Calculated properties

| compound | space group | case | method | volume per atom [Å³ per atom] | observed |
|---|---|---|---|---|---|
| MoN | P6$_{3}$/mmc, #194 | +1% biaxial strain in the (0001) plane | revPBE | 10 | unstrained MoN (P63mc): volume = 10.01 Å³/atom (diffraction) |
| berlinite (AlPO$_{4}$) | - | -0.8% biaxial strain in the (0001) plane | DFT (PBEsol) | 13 | unstrained AlPO4 (P3121): volume = 12.89 Å³/atom (diffraction) |
| Au | - | - | DFT (PBE) | 18 | volume = 16.96 Å³/atom (diffraction) |
| LaCrTeO$_{6}$ | P$\bar{3}$1c, #163 | +0.75% uniaxial strain along [11-20] | MACE-MPA-0 (machine-learned potential) | 14 | - |